Simulation summary

r²SCAN+D3(BJ) predicts that BiGeSe₃ (space group R3̄, no. 148) has a cell volume per atom of 28 Å³/atom.
r²SCAN+rVV10 gives In₂SeSn (space group I4̄2d, no. 122) a cell volume per atom of 33 Å³/atom.
r²SCAN+D4 gives Al₂BaS₄ (space group Cccm, no. 66) a cell volume per atom of 25 Å³/atom.
PET-OMat-S (machine-learned potential) gives Ag₄ScZr (space group P4/mmm, no. 123) a cell volume per atom of 19 Å³/atom.
rMS-RPBEl gives ScPdCuGe2 (space group I-4m2) (-3.6% biaxial strain in the (001) plane) a cell volume per atom of 16 Å³/atom.
r²SCAN+D4 predicts that InTe (space group R3m) (-1.5% biaxial strain in the (0001) plane) has a cell volume per atom of 36 Å³/atom. Experiment gives unstrained InTe (Fm-3m) a volume of 29.22 Å³/atom (diffraction).
HSE06 hybrid DFT predicts that Mo₂NiPtTi₈ (space group I4/mmm, no. 139) (under biaxial strain of +1.5% in the (100) plane) has a cell volume per atom of 16 Å³/atom.
vdW-DF-cx predicts that Ag₅Ir (space group Cmmm, no. 65) has a cell volume per atom of 16 Å³/atom.